Within r2SCAN+U, CoBa<sub>2</sub>F<sub>6</sub> in C2/m is found to have a mean Bader basin volume (Ba) of 23.3 Å³, a mean Bader basin volume (Co) of 8.4 Å³ and a mean Bader basin volume (F) of 14.2 Å³.

In<sub>5</sub>NaBr<sub>6</sub> in C2/m was studied in r2SCAN+rVV10, where its mean electron effective mass equals 0.46 electron masses.

Within r2SCAN+U, VNbLaO<sub>6</sub> in C2 is found to have an energy above hull of 61 meV/atom and a density of 5.22 g/cm³.

Ga<sub>4</sub>LiI<sub>5</sub> in I4 was studied in r2SCAN with spin–orbit coupling, where its valence spin splitting equals 1 meV and its conduction spin splitting equals 0.00 meV.

Within DFT (r2SCAN), Au<sub>3</sub>Ag<sub>2</sub>Ba in Cmcm is found to have a mean Bader basin volume (Ba) of 28.1 Å³, a mean Bader basin volume (Ag) of 19.8 Å³ and a mean Bader basin volume (Au) of 24.9 Å³.

Sn<sub>2</sub>La<sub>6</sub>CN in Fm-3m was studied in DFT (r2SCAN), where its colour CIELAB (L*) equals 72, its colour CIELAB (a*) equals -2, its colour CIELAB (b*) equals -3 and its colour CIELAB (C*) equals 3.

VZr<sub>9</sub>O<sub>20</sub> in P1 was studied in r2SCAN+U, where its distance to the next valence band of its spin equals 0.82 eV and its distance to the valence top of the other spin equals 0.86 eV.

Experiment gives NiMoP (P-62m) a volume of 12.24 Å³/atom (diffraction). NiMoP in Pnma was studied in DFT (r2SCAN), where its volume equals 12.2 Å³ per atom.

Within DFT (r2SCAN), Nb<sub>2</sub>SnBaO<sub>8</sub> in C2/m is found to have an elastic constant (C46) of -8.3 GPa.

Within hybrid DFT (HSE06), Y6ZnS4 in Cmcm is found to have a calculated band gap of 0.00 eV.

CoCeGe<sub>3</sub> in I4mm was studied in DFT (r2SCAN), where its bulk modulus equals 102 GPa.

Sr<sub>2</sub>GeS<sub>4</sub> in Pnma was studied in r2SCAN+rVV10, where its formation energy equals -1.60 eV per atom.